Computed values

Compound & Symmetry & System & Functional & Remark & Result & lab value \\
\hline
IrRu$_{2}$TiO$_{8}$ & P2/m & - & vdW-DF2 & - & density of states within about 0.4 eV of the Fermi level 0.621 states/eV per atom & - \\
monoclinic HfSnTe4 & P2/m, #10 & - & optB88-vdW & - & formation energy -0.46 eV/atom & - \\
Na2Cr2MnO7 & P-421m & - & PBE+U & - & magnetic moment 0.58 μB/atom & - \\
calcite-type indium borate & - & ε$_{biax}$ = -4.5% in the (10$\bar{1}$0) plane & r²SCAN & - & hole mass (harmonic mean over directions) 1.333 m_e; energy relative to the unstrained cell 39.09 meV/atom; mean in-plane stress, positive in tension -13.24 GPa & - \\
ZrSSe & P3m1 & - & GW (G0W0 from PBEsol) & - & calculated smallest direct gap 2.054 eV & - \\
As2O3 & - & sheet & r²SCAN & - & calculated band gap 4.39 eV & - \\
tellurium (Te) & Pm$\bar{3}$m & - & GGA-PBEsol & - & lattice constant a 3.148 Å; density 6.793 g/cm³; mean distance to the nearest neighbour 3.148 Å & Te (hexagonal-rhombohedral, metallic, P3121): density = 6.24 g/cm³ \\
HfTi2VO8 & Pm & +2.4% uniaxial strain along [100], other dimensions held & GGA-PBEsol & - & largest spin moment on one atom 0.737 μB; energy relative to the unstrained cell 4.853 meV/atom; uniaxial stress, positive in tension 5.904 GPa & - \\
LiCaP & P-62m & -1% biaxial strain in the (0001) plane & PET-OMAD-S+D3(BJ) (machine-learned potential) & - & volume 17.5 Å³/atom & - \\
silicon carbide (SiC) & Pmma & pressurized to 2 GPa & RPBE & - & volume 10.8 Å³/atom & SiC (51-layer polytype, R3m) at ambient pressure: volume = 10.34 Å³/atom (diffraction) \\
W7Mo & P-4m2 & +1.5% uniaxial strain along [110] & TPSS & - & density of states within about 0.2 eV of the Fermi level 0.340 states/eV per atom & - \\
ordered Ba$_{0.5}$Sr$_{0.5}$ZrO$_{3}$ & Amm2 & ε$_{biax}$ = +3% in the (100) plane & HSE06@PBE & - & calculated band gap 5.25 eV & - \\
GaAlN2 & P3m1 & -1% uniaxial strain along [1-100] & PET-MAD-S 1.6 (machine-learned potential) & - & volume 10.8 Å³/atom & - \\
WMnB8 & P2/m & - & PET-OMat-S (machine-learned potential) & - & formation energy -0.16 eV/atom & - \\
Al$_{3}$Zr$_{3}$Sc$_{2}$ & Amm2 & in the unit cell of Lu$_{2}$Zr$_{3}$Al$_{3}$ & GGA-PBE & - & density of states within about 0.2 eV of the Fermi level 0.939 states/eV per atom & - \\
Pb$_{3}$Si$_{3}$CGe$_{5}$ & P3m1 & - & PET-OMat-S (machine-learned potential) & - & lowest optical phonon at the zone centre (negative if imaginary) 22.90 cm⁻¹ & - \\
silica (SiO$_{2}$) & C2 & -1% strain applied along the [010] axis & MACE-MPA-0+D3(BJ) (machine-learned potential) & - & volume 17.1 Å³/atom & unstrained SiO2 (P3221): volume = 13.03 Å³/atom (diffraction) \\
Nb$_{2}$Ag$_{2}$O$_{3}$Se$_{3}$ & R3 & - & GGA-PBEsol & - & density of states within about 0.2 eV of the Fermi level 0.531 states/eV per atom & - \\
molybdenum trichloride (MoCl$_{3}$) & - & 2D form & GGA-PBE & not the ground state & calculated band gap 0.56 eV & - \\
ordered Sr$_{0.5}$Ca$_{0.5}$HfO$_{3}$ & P4/mmm & - & MACE-MPA-0 (machine-learned potential) & without LO-TO splitting & highest zone-center phonon 825 cm-1 & - \\
Pb3S2Se & P31m & - & HSE06@PBE & - & calculated smallest direct gap 1.667 eV & - \\
RhIr & Pmm2 & - & GGA-PBE & - & density of states within about 0.4 eV of the Fermi level 1.172 states/eV per atom; energy relative to the Pmmm order -8.498 meV/atom & - \\
TaSiC$_{2}$ & P3m1 & P3m1 ordering, 38% unlike pairs & RPBE & - & density of states within about 0.4 eV of the Fermi level 0.313 states/eV per atom & - \\
zinc-blende indium nitride & - & (001) plane strained biaxially by -3%, remaining dimensions unchanged & HSEsol & - & calculated band gap 0.66 eV & unstrained InN (zincblende, F-43m): band gap = 0.61 eV (direct) \\